DFT-PBE run on AlKF4 [I-4m2, tetragonal] finished: atomic volume = 17 Å³ per atom; vs observed: AlKF4 (P4/mbm): volume 13.06 Å³/atom (diffraction)
DFT-PBEsol run on Ga3ScO6 [R3, rhombohedral] finished: atomic volume = 10 Å³ per atom
DFT-r2SCAN run on TiZrGeSi3 [C2, monoclinic] finished: atomic volume = 16 Å³ per atom
optB88-vdW run on Al finished: atomic volume = 17 Å³ per atom; vs observed: volume 16.60 Å³/atom (diffraction)